At the DFT-PBE level, orthorhombic lead hafnium oxide (Pbam) shows a lattice constant a of 5.898 Å, a lattice constant b of 11.78 Å, a lattice constant c of 8.239 Å, a density of 10.07 g/cm³, a mean distance to the nearest neighbour of 2.165 Å and a shortest distance from Hf to its first shell of neighbours of 2.047 Å. Experimentally, it has a = 5.84, b = 11.706, c = 8.175 Å (powder neutron diffraction, on the paper's own axes).
At the DFT-PBEsol level, a two-dimensional crystal of ordered Ge$_{0.5}$Sn$_{0.5}$SSe (+2.4% uniaxial strain along a shortest lattice vector, other dimensions held) shows an electron effective mass of 0.38 electron masses.
According to DFT (LDA), CsW2O6 (Fd-3m) (+3% biaxial strain in the (001) plane) (remark: doubtful: the average over energy may be far from the value at the Fermi level itself, and can even change the other way) has a density of states within about 0.4 eV of the Fermi level of 0.500 states/eV per atom.
At the DFT-HSE06 level, ordered In$_{0.75}$Ga$_{0.25}$Te$_{0.25}$Se$_{0.75}$ (P3m1) shows a calculated band gap of 0.79 eV.
At the DFT-PBEsol level, a sheet of ZrSnS4 (-0.5% biaxial strain in its plane) shows a mean distance to the nearest neighbour of 2.542 Å, a height between the outermost atoms of 2.946 Å, a shortest distance from Zr to its first shell of neighbours of 2.540 Å and a longest distance from Zr to its first shell of neighbours of 2.601 Å.
At the LDA (VWN) level, ordered Mg$_{0.75}$Zn$_{0.25}$O (P4/mmm) (remark: doubtful: it includes the strain energy of another functional's geometry) shows an energy relative to the R-3m structure of -2.58 meV/atom.
At the rVV10 level, bct elemental tin (I4/mmm) shows a bulk modulus of 43 GPa. Experiment gives it a bulk modulus of 56.65 GPa (body-centered tetragonal, high-pressure phase, extrapolated to zero pressure, diamond anvil XRD).
According to WC, BaSrHf2O6 (Amm2) (-1% biaxial strain in the (001) plane) has a calculated smallest direct gap of 3.749 eV.